| crystal | symmetry | system | theory | remark | result | observed |
|---|---|---|---|---|---|---|
| LaMnSi2 | Cmcm | - | LDA | - | density of states within about 0.2 eV of the Fermi energy 0.507 states/eV per atom; spin polarization around the Fermi energy -18.98 %; largest local spin magnetic moment μ$_{spin}$ 2.028 μ_B | ordered moment = 2.07 μB (for Mn, 2 K, neutron powder diffraction) |
| BaScAgSe3 | Cmcm | - | PBEsol | - | heat of formation -1.46 eV/atom | - |
| AgGa$_{2}$PSe$_{2}$ | I$\bar{4}$m2, tetragonal | - | PET-MAD-S 1.6 (machine-learned potential) | - | heat of formation -0.52 eV/atom | - |
| Mn$_{3}$Mo | Immm, orthorhombic | -2.4% biaxial strain in the (001) plane | PBEsol+SOC | - | density of states within about 0.2 eV of the Fermi energy 1.503 states/eV per atom; largest local spin magnetic moment μ$_{spin}$ 1.433 μ_B; max. abs. orbital moment on a single atom 0.006 μ_B | - |
| cubic cadmium selenide | F$\bar{4}$3m, cubic | +1.2% biaxial strain in the (110) plane | HSE06 | - | calculated minimum direct band gap 1.406 eV | unstrained CdSe (zincblende, F-43m): band gap = 1.7 eV (300 K) |
| CsAg$_{2}$Cl$_{2}$I | P2$_{1}$/m, monoclinic | - | HSE06 | - | calculated energy band gap 3.42 eV | - |
| NaICl | P1 | - | HISS | - | CBM effective mass 0.87 m_e | - |
| disilicon dinitride oxide | Cmc2$_{1}$, orthorhombic | - | PBEsol | without LO-TO splitting | highest-frequency Γ mode without LO–TO splitting 1053 cm-1 | - |
| Sn$_{2}$Sb$_{2}$Te$_{3}$Se$_{2}$ | Cm, monoclinic | - | BEEF-vdW | - | heat of formation -0.20 eV/atom | - |
| L1₂-ordered Pt$_{3}$Ag | - | +0.8% biaxial strain in the (001) plane | r²SCAN | without LO-TO splitting | highest-frequency Γ mode without LO–TO splitting 198 cm-1 | - |
| ZnInAlS$_{4}$ | I$\bar{4}$, tetragonal | +3% biaxial strain in the (100) plane, other dimensions held | HSE06 | - | calculated minimum direct band gap 3.072 eV; strain energy E$_{s}$ 11.86 meV/atom; average in-plane normal stress (+ tensile, − compressive) 2.615 GPa | - |
| molybdenum diphosphide | C2/m, monoclinic | at 6 GPa | HSE06 | - | V/N 13.9 Å³ per atom | - |